Simulation summary

Al3 Ga1 In1 Sb5 in Imm2, #44, neutral In antisite on the Al site (In_Al) (site 3 of 3), 50-atom cell | HSE06 hybrid DFT | calculated widest gap near the Fermi level: 1.237 eV | calculated gap between filled and empty levels: 1.237 eV
Ga1 La3 Mn1 S7 in P63, #173 | HSE06 hybrid DFT (remark: not the ground state) | calculated widest gap near the Fermi level: 2.725 eV | calculated gap between filled and empty levels: 2.725 eV | largest spin moment on one atom: 4.446 μB
SrCuBiSe3 in P-1, neutral Xe interstitial, 36-atom cell | DD-r²SCANH | calculated widest gap near the Fermi level: 1.362 eV | calculated gap between filled and empty levels: 1.362 eV
Bi1 Ga2 O8 Sb1 in Cmmm, #65, neutral Bi-site vacancy (V_Bi), 48-atom cell | HISS (remark: doubtful: the result may have an error that comes from the set-up or the analysis) | calculated widest gap near the Fermi level: 1.714 eV
Cd2HgS3 in P63mc, neutral Cd vacancy (site 2 of 2), 36-atom cell | vdW-DF-cx (remark: doubtful: the moment doesn't fit the electron count, so bands are partly filled on this k-mesh) | calculated widest gap near the Fermi level: 0.568 eV | calculated gap between filled and empty levels: 0.000 eV
H5 Rb3 Zn1 in I4/mcm, #140, Sb on the Zn site (Sb_Zn), 1 in 4 | DFT (PBEsol) | calculated widest gap near the Fermi level: 1.144 eV | calculated gap between filled and empty levels: 0.395 eV
Ga1 In1 Te3 in P1, #1, neutral Ga antisite on the In site (Ga_In), 30-atom cell | HSE06 hybrid DFT | calculated widest gap near the Fermi level: 1.027 eV | calculated gap between filled and empty levels: 1.027 eV
germanium(IV) selenide (GeSe2) in I-42d, #122, W on the Ge site (W_Ge), 1 in 10 | GLLB-SC | calculated widest gap near the Fermi level: 1.107 eV | calculated gap between filled and empty levels: 1.107 eV; vs experiment: undoped GeSe2 (amorphous, glass): optical gap 2.24 eV (approximate)
As2 Ga3 P1 in P3m1, #156 | HSE06 hybrid DFT | calculated widest gap near the Fermi level: 1.718 eV | calculated gap between filled and empty levels: 1.718 eV
Ge11Si5 in Cm | HSE06 hybrid DFT | calculated widest gap near the Fermi level: 0.989 eV | calculated gap between filled and empty levels: 0.989 eV
thortveitite-type scandium pyrosilicate, Ge on the Sc site (Ge_Sc), 1 in 6 | DD-RSH-CAM | calculated widest gap near the Fermi level: 3.202 eV | calculated gap between filled and empty levels: 2.978 eV | net spin moment of the cell: 1 μB | largest spin moment on one atom: 0.417 μB
Sb2 Se2 Te1 in R-3m, #166 | B3PW91 | calculated widest gap near the Fermi level: 1.096 eV | calculated gap between filled and empty levels: 1.096 eV
Al1 Rb1 S2 in C2, #5 | DFT-LDA | calculated widest gap near the Fermi level: 3.003 eV | calculated gap between filled and empty levels: 3.003 eV
Cd1 Se1 Te7 Zn7 in Pm, #6, neutral Zn antisite on the Te site (Zn_Te) (site 6 of 7), 32-atom cell | r²SCANh | calculated widest gap near the Fermi level: 0.438 eV | calculated gap between filled and empty levels: 0.438 eV
rock-salt calcia, Ir on the Ca site (Ir_Ca), 1 in 16 | DFT (PBEsol) (remark: doubtful) | calculated widest gap near the Fermi level: 1.023 eV; vs experiment: undoped CaO (Fm-3m): band gap 6.9 eV (direct, from optical data)
wurtzite-derived Mg2PN3, Se on the N site (Se_N) (next to 2 P), 1 in 18 | BEEF-vdW | calculated widest gap near the Fermi level: 2.396 eV | calculated gap between filled and empty levels: 0.377 eV; vs experiment: undoped Mg2PN3 (Cmc21): band gap 5.0 eV (powder, diffuse reflectance)
Ni2GeO4 in Fd-3m, H substituting for O, 1 in 16 | HSE06 hybrid DFT | calculated widest gap near the Fermi level: 2.095 eV | calculated gap between filled and empty levels: 2.095 eV | net spin moment of the cell: 15 μB | largest spin moment on one atom: 1.718 μB
Mg1 O8 Ta2 Zr1 in P2, #3 | r2SCAN meta-GGA | calculated widest gap near the Fermi level: 4.390 eV | calculated gap between filled and empty levels: 4.390 eV
Pb4 S2 Sn3 Te5 in P1, #1, Li on the Sn site (Li_Sn) (next to 3 S and 3 Te), 1 in 6 | HSE06 hybrid DFT | calculated widest gap near the Fermi level: 0.457 eV | calculated gap between filled and empty levels: 0.000 eV
tetragonal BaTiO3 in P4mm, S substituting for O (next to 1 Ti), 4.17% S | HSE06 hybrid DFT | calculated widest gap near the Fermi level: 3.125 eV | calculated gap between filled and empty levels: 3.125 eV; vs experiment: undoped BaTiO3 (tetragonal, P4mm): band gap 3.3 eV
Ge2 Si5 in I-4m2, #119 | GW (G0W0@r²SCAN) | calculated widest gap near the Fermi level: 0.986 eV | calculated gap between filled and empty levels: 0.986 eV
Ge1 Pd1 Se3 in C2/m, #12 | r2SCAN meta-GGA | calculated widest gap near the Fermi level: 0.984 eV | calculated gap between filled and empty levels: 0.984 eV
SbAs3Te6 in P21/m, Si substituting for Sb, 1 in 4 | DFT-LDA | calculated widest gap near the Fermi level: 0.263 eV | calculated gap between filled and empty levels: 0.000 eV
4H-carborundum in P63mc, #186 | HSE06 hybrid DFT | calculated widest gap near the Fermi level: 3.147 eV | calculated gap between filled and empty levels: 3.147 eV; vs experiment: band gap 3.2 eV (4H, 300 K)
Al1 Cu2 Ga1 Te4 in I-4, #82 | HSE06 hybrid DFT | calculated widest gap near the Fermi level: 1.565 eV | calculated gap between filled and empty levels: 1.565 eV; vs experiment: Al1 Cu2 Ga1 Te4 (alloy, I-42d): band gap 1.45 eV (nanostructure)
Hf3 S5 Se5 Sn2 in P3m1, #156 | LC-ωPBE | calculated widest gap near the Fermi level: 5.388 eV | calculated gap between filled and empty levels: 5.388 eV
As1 Ga4 P2 Sb1 in Pm, #6, Sn on the As site (Sn_As), 1 in 4 | HSE06 hybrid DFT | calculated widest gap near the Fermi level: 0.309 eV | calculated gap between filled and empty levels: 0.000 eV
Al4As3Sb in I-42m, S substituting for As (site 1 of 2), 1 in 15 | r2SCAN meta-GGA | calculated widest gap near the Fermi level: 1.401 eV | calculated gap between filled and empty levels: 0.000 eV
Ca4Te3Se in Pm-3m, neutral Te-on-Se antisite, 32-atom cell | DFT (PBEsol) | calculated widest gap near the Fermi level: 1.390 eV | calculated gap between filled and empty levels: 1.390 eV
Br6 Cs2 Hg1 Pd1 in I4/mmm, #139, neutral Pd-site vacancy (V_Pd), 40-atom cell | DD-r²SCANH (remark: doubtful: a hybrid seldom loses a moment, so this one has probably kept a false state from its start) | calculated widest gap near the Fermi level: 0.909 eV | net spin moment of the cell: 0.000 μB | largest spin moment on one atom: 0.000 μB
Na6 O1 Te2 in P-3m1, #164 | HSE06 hybrid DFT | calculated widest gap near the Fermi level: 2.250 eV | calculated gap between filled and empty levels: 2.250 eV
beta-tellurium(VI) oxide, Pd on the Te site (Pd_Te), 1 in 8 | mBJ | calculated widest gap near the Fermi level: 1.365 eV | calculated gap between filled and empty levels: 0.000 eV; vs experiment: undoped TeO3 (R-3c): band gap 3.1 eV (reanalysis of a published diffuse reflectance spectrum)